Computed values

At the DFT (PBE) level, Ge₂N₂O in Cmc2₁, orthorhombic shows a volume of 14 Å³/atom. As measured, it has a volume of 13.68 Å³/atom (diffraction).

According to r2SCAN meta-GGA, Sr2ZrHfO6 in P4/mmm (at 4 GPa) has a change in volume of -2.178 %.